Formula; Space group; Case; Method; Result; measured
Sr2ZrRuO6; #12; -; SevenNet-0 (machine-learned potential); "shear modulus (Hill average) 50.80 GPa; Young's modulus (Hill average) 137.3 GPa; Poisson's ratio (Hill average) 0.351; longitudinal speed of sound in a polycrystal 6.228 km/s; transverse speed of sound in a polycrystal 2.981 km/s; elastic Debye temperature 419.5 K"; -
L10 NiCu; P4/mmm; +3% biaxial strain in the (100) plane; DFT (PBE); lowest optical phonon at the zone centre (negative if imaginary) 168.5 cm⁻¹; -
YAlO3 (yttrium orthoaluminate); #155; uniaxial [0001] strain of -2%; DFT (PBEsol); volume 11.2 Å³ per atom; unstrained YAlO3 (P63/mmc): volume 12.34 Å³/atom (diffraction)
ScAl4BN6; #156; -; DFT (PBE); volume 10.5 Å³ per atom; -